NaBiSeTe (space group R3m) was studied in hybrid DFT (HSE06), where its me* equals 0.17 mₑ. Within DFT (r2SCAN), KAgH3 (space group I4/mmm) is found to have a V/N of 13.6 Å³ per atom. AlP (space group P42/mnm) (-1.5% uniaxial strain along [001]) was studied in DFT (PBEsol), where its calculated energy band gap equals 1.65 eV. Measurements on unstrained AlP (F-43m) find a band gap of 2.5 eV (0 K). Within PET-MAD-S 1.6 (machine-learned potential), BF5Li2 (space group I4_1/amd) is found to have a ΔHf of -3.17 eV/atom. Sc2Se2Te (space group Immm) ((100) plane strained biaxially by +0.5%) was studied in evGW@r²SCAN, where its calculated energy band gap equals 2.23 eV. Within DFT (r2SCAN), AlCOSc (space group P6_3mc) (+1.6% uniaxial strain parallel to [1-100]) is found to have a wavenumber of the lowest-lying optical phonon at the Brillouin zone centre (negative if imaginary) of 127.8 cm^-1, a κl,avg (300 K) of 24.72 W m⁻¹ K⁻¹, a 300 K lattice thermal conductivity (LTC) transverse to the c axis of 26.12 W m⁻¹ K⁻¹, a κL,c(300 K) of 21.92 W m⁻¹ K⁻¹ and an orientation-averaged phonon thermal conductivity at room temperature for isotopically pure material of 24.74 W m⁻¹ K⁻¹. Within vdW-DF-C09, Au2CuLa (space group I4/mmm) (remark: without LO-TO splitting) is found to have a maximum zone-center phonon frequency (no LO-TO splitting) of 163 cm^-1. Within DFT (r2SCAN), TiPd2O6 (space group P-31m) is found to have a V/N of 10.3 Å³ per atom. InLiSSe (space group I2_12_12_1) (-3% uniaxial strain parallel to [100]) was studied in DFT (r2SCAN), where its lattice parameter along the a axis equals 5.611 Å, its unit cell dimension b equals 5.961 Å, its cell length c equals 11.62 Å, its ρ equals 3.979 g/cc, its mean nearest-neighbour distance equals 2.477 Å and its minimum first-shell coordination distance d_min of Se equals 2.544 Å. In2Se5S (space group P1) was studied in r²SCAN+D3(BJ), where its wavenumber of the lowest-lying optical phonon at the Brillouin zone centre (negative if imaginary) equals 37.25 cm^-1. Al2As3In2Sb (space group R3m) ([1-100] axis strained by +3%, remaining dimensions unchanged) was studied in SG4 (remark: without LO-TO splitting), where its maximum zone-center phonon frequency (no LO-TO splitting) equals 337 cm^-1. Within PET-OMAD-S (machine-learned potential), CsHSe (space group R3m) is found to have a V/N of 32.4 Å³ per atom. Within hybrid DFT (HSE06), Hf2InN (space group P6_3/mmc) ((11-20) in-plane biaxial strain of +3%, no out-of-plane cell relaxation) is found to have a calculated energy band gap of 0.00 eV. PbS4Si (space group I-4) was studied in DFT (PBEsol) (remark: doubtful), where its low-frequency dielectric constant equals 13.7. Gd3TiO (space group P-4m2) was studied in DFT (r2SCAN) (remark: doubtful), where its elastic stiffness coefficient c44 equals 51.53 GPa, its maximum zone-centre phonon frequency ω_max of the modelled cell equals 360.4 cm^-1, its Hill-averaged Poisson ratio equals 0.260, its longitudinal sound velocity vl (polycrystalline) equals 4.012 km s⁻¹, its polycrystalline transverse sound velocity equals 2.286 km s⁻¹ and its Debye characteristic temperature from elastic data equals 266.8 K. BGaIn2P2Sb2 (space group Pmm2) was studied in r²SCAN-L, where its average DOS within approximately ±0.4 eV of the Fermi level equals 0.136 states/eV per atom. Within PET-OMat-S (machine-learned potential), NZr2 (space group I4_1/amd) ((001) plane strained biaxially by +3%) is found to have an energy relative to the unstrained structure of 27.58 meV/atom and a mean in-plane stress (negative in compression) of 8.233 GPa. Within SevenNet-0 (machine-learned potential), H6IrPbRb (space group F-43m) is found to have a wavenumber of the lowest-lying optical phonon at the Brillouin zone centre (negative if imaginary) of 16.97 cm^-1. Within DFT (r2SCAN), SrCrF6 (space group R-3) is found to have a V/N of 15.0 Å³ per atom. Experimentally, SrCrF6 (R-3m) has a volume of 12.52 Å³/atom (diffraction). AsBr3Sr3 (space group Pm-3m) was studied in PET-OMat-S (machine-learned potential), where its V/N equals 35.6 Å³ per atom. Within DFT (PBEsol), BBaKO3 (space group C2/m) is found to have a calculated minimum vertical band gap of 3.668 eV. Within AM05, Ag2P4Sr3Zn2 (space group P-3m1) is found to have a ΔHf of -0.74 eV/atom. Within HSE06+D3(BJ), AgAsBa4 (space group P2/m) (remark: without LO-TO splitting) is found to have a maximum zone-center phonon frequency (no LO-TO splitting) of 134 cm^-1. strontium carbonate (SrCO3) (space group Imm2) was studied in MACE-MPA-0 (machine-learned potential) (remark: without LO-TO splitting), where its maximum zone-center phonon frequency (no LO-TO splitting) equals 1395 cm^-1. As measured, SrCO3 (Pnma) has a highest zone-centre phonon of 1546 cm⁻¹ (298 K, Raman spectroscopy).